DFT results

Formula; Symmetry; Method; Incompressibility [GPa]; lab value
KCN; Pmmn; revPBE+D3, Reuss's bound, as under hydrostatic pressure; 14; KCN (cubic, Fm-3m): bulk modulus 14.3 GPa (single crystal, 298 K, derived from single-crystal elastic constants)
hexagonal La2O3; P-3m1; rev-vdW-DF2, Reuss's bound, as under hydrostatic pressure; 113; bulk modulus 113 GPa (powder, high-pressure equation of state)
Pd; Fm-3m; DFT (r2SCAN); 184; bulk modulus 180.8 GPa (fcc)
Mg2Si; Fm-3m; r2SCAN, Reuss's bound at 300 K; 55; bulk modulus 55 GPa
half-Heusler GdPdBi; -; DFT (LDA); 94; -
α-Ti; P63/mmc; rev-vdW-DF2; 117; bulk modulus 107.3 GPa (α (hcp), 298 K, derived from measured elastic constants)
Ti₂SnC MAX phase; P6₃/mmc, #194; AM05; 149; bulk modulus 152 GPa (MAX phase)
chalcopyrite ZnSiP₂; I4̄2d, #122; MS2; 98; bulk modulus 97.5 GPa (powder)
hexagonal CdS; -; optB88-vdW; 56; bulk modulus 62.7 GPa (greenockite, single crystal, 298 K, adiabatic)
half-Heusler ZrCoSb; F4̄3m, #216; optB86b-vdW; 143; bulk modulus 135 GPa
alpha-NbO₂; I4₁/a, #88; RPBE; 189; bulk modulus 236 GPa (distorted rutile (alpha), single crystal, ultrasonic measurements)
C15 TaV₂; -; BEEF-vdW; 198; bulk modulus 200 GPa (C15, at low temperatures)